Task: estimate the LDA result for CaPbTi2O6 (P4/mmm).
Answer: V/N 11 Å^3/atom

Task: estimate the PBE result for monoclinic ZrSc$_{5}$N$_{6}$ (C2/m, #12).
Answer: V/N 12 Å^3/atom

When Ba0.5Sr0.5TiO3 (alloy, Pm-3m) is measured, the optical gap is 3.05 eV (film, spin-coated at 5500 rpm on Si(100), annealed 850 C, reflectance Tauc plot).
Task: estimate the PBE result for monoclinic BaSrTi$_{2}$O$_{6}$ (Pm, #6) (-1.5% strain applied along the [100] axis).
Answer: computed band gap E$_{g}$ 2.0 eV

Task: estimate the revPBE result for orthorhombic Pb$_{3}$HfTi$_{2}$O$_{9}$ (Cmmm, #65).
Answer: computed smallest valence-to-conduction band gap at the same k-point 2.202 eV

Q: What does r2SCAN give for Hf4ZrN5 (I4/m) (-0.8% biaxial strain in the (001) plane)?
A: The average DOS within approximately ±0.2 eV of the Fermi level is 0.291 states/eV per atom, the strain energy per atom is 3.377 meV/atom and the mean in-plane stress σ$_{∥}$ (positive = tensile) is -5.772 GPa.

Measurements on InPS4 (I-4) at ambient pressure find a volume of 23.87 Å³/atom (diffraction).
Q: What does PBE give for tetragonal InPS$_{4}$ (I$\bar{4}$, #82) (P = 4 GPa)?
A: The V/N is 22 Å^3/atom.

Q: What does MACE-MPA-0 (machine-learned potential) give for FeCo2Ni (Cmmm)?
A: The bulk modulus K is 170 GPa.

Q: What does PBEsol give for tetragonal KScZr$_{2}$O$_{6}$ (P4/mmm, #123) (remark: without LO-TO splitting)?
A: The highest Γ-point phonon frequency is 830 cm⁻¹.

Task: estimate the PET-OMat-S (machine-learned potential) result for rhombohedral RbNbN$_{2}$ (R$\bar{3}$m, #166).
Answer: modulus of rigidity (Hill average) 76.96 GPa, Hill-averaged Young's modulus 189.7 GPa, elastic modulus C$_{11}$ 300.3 GPa, elastic modulus C$_{12}$ 73.51 GPa, elastic modulus C$_{13}$ 29.69 GPa and elastic modulus C$_{33}$ 219.8 GPa

Task: estimate the r2SCAN+D3(BJ) result for trigonal AlB$_{3}$N$_{2}$P$_{2}$ (P3m1, #156) ((0001) in-plane biaxial strain of -1.2%).
Answer: out-of-plane strain ε$_{⊥}$ for the (0001) orientation -0.014 %

Task: estimate the rev-vdW-DF2 result for monoclinic Ge$_{4}$SSe$_{3}$ (Pm, #6).
Answer: m$_{h}$* (harmonic average over directions) 0.519 m_e

Q: What does PBE+U give for monoclinic Pr$_{2}$VFeO$_{6}$ (P2$_{1}$/c, #14)?
A: The V/N is 12 Å^3/atom.